Cs2O4U [I4/mmm], (100) facet, film thickness 10.9 Å
functional: HSEsol
electron affinity: 1.25 eV

RbLiRuF6 [P312], (11-20) surface, 5.3 Å film
functional: r²SCAN
mean distance to the nearest neighbour: 1.918 Å
shortest distance between two atoms: 1.689 Å

ordered Ta0.5Nb0.5Ni [Imma]
functional: MACE-MPA-0 (machine-learned potential)
transverse speed of sound in a polycrystal: 2.260 km/s
elastic Debye temperature: 309.3 K

Cu5S7Si2 [C2], N_i^× defect, 28-atom cell, μi = μi(pure element)
functional: r²SCAN
defect formation energy: 2.11 eV

Mn8Si [I4/mmm], Si_Mn^× defect (next to 11 Mn and 1 Si), 27-atom cell, Mn-rich growth conditions
functional: MACE-MPA-0 (machine-learned potential)
defect formation energy: 0.54 eV

Au4Si [C2221], (001) surface, 11.7 Å film
functional: rMS-RPBEl
remark: doubtful: it includes the strain energy of another functional's geometry
surface energy: 0.83 J/m2

IrPtSc2 [P4/mmm]
functional: HSE06
remark: doubtful
density of states within about 0.2 eV of the Fermi level: 0.351 states/eV per atom

InSe3Sn [P-1], (001) facet, film thickness 14.4 Å
functional: r²SCAN
density of states within about 0.2 eV of the Fermi level: 0.270 states/eV per atom

Ru2B3 [P63/mmc], Au substituting for Ru, 1 in 16
functional: optB88-vdW
remark: doubtful: it includes the strain energy of another functional's geometry
substitution energy: 3.86 eV

NbTi5Zn6 [Immm], (001) facet, film thickness 17.8 Å
functional: r²SCAN
density of states within about 0.2 eV of the Fermi level: 0.595 states/eV per atom
spin polarisation near the Fermi level: 1.12 %
largest spin moment on one atom: 1.322 μB

La6PtSe5 [C2/m], O_i^× defect, 36-atom supercell
functional: r²SCAN
largest shift of a host atom: 0.280 Å

Mg3Y3Au2Ga [P-62m], (10-10) surface, 19.7 Å film
functional: MACE-MPA-0 (machine-learned potential)
surface energy: 1.03 J/m2

B3Co7 [P63mc], Mn_Co defect (site 1 of 3), on 1 of 28 sublattice sites
functional: PBEsol
density of states within about 0.4 eV of the Fermi level: 1.000 states/eV per atom
spin polarisation near the Fermi level: -49.46 %
net spin moment of the cell: 28.22 μB
largest spin moment on one atom: 1.722 μB

Al3Cu2Mo [Imm2]
functional: HISS
theoretical band gap: 0.00 eV

As4Rh6Sr [P-6m2]
functional: HSE06
density of states within about 0.4 eV of the Fermi level: 0.353 states/eV per atom

ordered Cd0.2Hg0.2Zn0.6Te [Cm]
functional: PBEsol
mean electron mass: 0.05 m_e

SrMg6In6 [C2/m], neutral Mg vacancy (site 3 of 3), 26-atom cell, from the pure elements
functional: PET-OMat-S (machine-learned potential)
defect formation energy: 0.54 eV

GePd3Sr2 [R-3m], Ge_Pd^× defect, 24-atom supercell
functional: HSE06
density of states within about 0.4 eV of the Fermi level: 0.342 states/eV per atom

As2Be [P21/c], (001) facet, film thickness 11.0 Å
functional: MS2
ionization energy: 5.27 eV

beta-Ga2Se3, Cd_Ga defect (site 2 of 2), on 1 of 20 sublattice sites
functional: B1WC
theoretical widest gap near the Fermi level: 1.331 eV
net spin moment of the cell: 1 μB
largest spin moment on one atom: 0.260 μB
measured: undoped Ga2Se3 (Cc): band gap = 2.28 eV (optical absorption edge)

C6Ta4TiW [P3m1], Hf_Ta defect (site 2 of 4), on 1 of 16 sublattice sites
functional: HSE06
remark: doubtful: it includes the strain energy of another functional's geometry
substitution energy: -0.59 eV

CoGe [Pnma], (001) facet, film thickness 9.1 Å
functional: LDA
density of states within about 0.2 eV of the Fermi level: 0.793 states/eV per atom

CaPt3B [P-31m], neutral Pt vacancy, 30-atom cell, from the pure elements
functional: r²SCAN
defect formation energy: 2.30 eV

CuIr2Si3Sr2 [Amm2], (010) facet, film thickness 6.3 Å
functional: PBEsol
surface energy: 1.42 J/m2